[r²SCAN] C14 Laves phase KAu2 (P63/mmc): formation energy = -0.3 eV per atom
[r²SCAN] Zr₂Ga (I4/mcm, No. 140): formation energy = -0.5 eV per atom [experiment: formation enthalpy = -160.2 kJ/mol (powder, high-temperature direct synthesis calorimetry)]
[r²SCAN] KSrNb₂O₆F (Imma, No. 74): formation energy = -3.1 eV per atom
[vdW-DF-cx] BiTe₂S₆ (C2/m, No. 12): formation energy = 0.0 eV per atom
[r²SCAN] TaMo7 (P4/mmm): formation energy = -0.1 eV per atom
[r²SCAN] SrZr₂O₅ (Cmcm, No. 63): formation energy = -3.6 eV per atom
[r2SCAN+rVV10] Cd2Zn2TeS3 (C2): formation energy = -0.8 eV per atom
[r²SCAN] PdSiS3 (C2/m): formation energy = -0.6 eV per atom
[r2SCAN+rVV10] Sr₂Au₂Sn (P4/mbm, No. 127): formation energy = -0.7 eV per atom
[r²SCAN] SrPd₃O₆ (Cmmm, No. 65): formation energy = -1.1 eV per atom
[r²SCAN] Heusler ScCu₂In: formation energy = -0.4 eV per atom
[r²SCAN] Y₃ZrN₄ (Cmmm, No. 65): formation energy = -2.0 eV per atom
[r2SCAN+U+rVV10] LiMnCl₃ (C2/m, No. 12): formation energy = -1.8 eV per atom
[r²SCAN] AlS (R3m): formation energy = -1.0 eV per atom
[r2SCANh] monoclinic gallium sesquiselenide: formation energy = -0.7 eV per atom [experiment: Ga2Se3 (phase not stated): formation enthalpy = -406 kJ/mol (298 K, emf cell)]
[r²SCAN] LaAgSe₂ (P2₁/c, No. 14): formation energy = -1.5 eV per atom